Calculated properties

Crystal; Symmetry; Case; Method; Result; measured
α-Sn; -; under an applied pressure of 6 GPa; PBEsol; K0 69 GPa; Sn (α (diamond cubic), Fd-3m) at ambient pressure: bulk modulus = 42.6 GPa
Pt; -; under an applied pressure of 5 GPa; WC; computed band gap 0.00 eV; Pt (Fm-3m) at ambient pressure: band gap = 0 eV (a metal, no gap)
wurtzite AlN; P63mc; +1.5% uniaxial strain along [11-20], other dimensions held; PBE+D3; "strain energy per atom 2.748 meV/atom; uniaxial stress (tension positive) 5.540 GPa"; -
NbP; P-6m2, hexagonal; -; PBEsol; "(ρλ)_ab 45.68 10⁻¹⁶ Ω m²; (ρλ)_c 30.72 10⁻¹⁶ Ω m²"; -
hcp Re; P63/mmc, hexagonal; under an applied pressure of 8 GPa; LDA (VWN); "density of states N(E) averaged over approximately EF ± 0.2 eV 0.835 states/eV per atom; mean carrier speed at the Fermi energy 5.734 10⁵ m/s"; -
MgTe; F-43m, cubic; -; r2SCAN; electron band mass 0.19 mₑ; -
Nb2Zr2CN; P4mm, tetragonal; -; PBEsol; "density of states N(E) averaged over approximately EF ± 0.2 eV 0.679 states/eV per atom; Hill-averaged shear modulus GH 84.92 GPa; isotropic Young's modulus in the Voigt–Reuss–Hill (VRH) scheme 222.5 GPa; C11 335.1 GPa; C12 157.5 GPa; C13 120.0 GPa"; -
AlB2-type YB2; P6/mmm, hexagonal; -; PBE; "density of states N(E) averaged over approximately EF ± 0.2 eV 0.325 states/eV per atom; mean carrier speed at the Fermi energy 6.030 10⁵ m/s"; -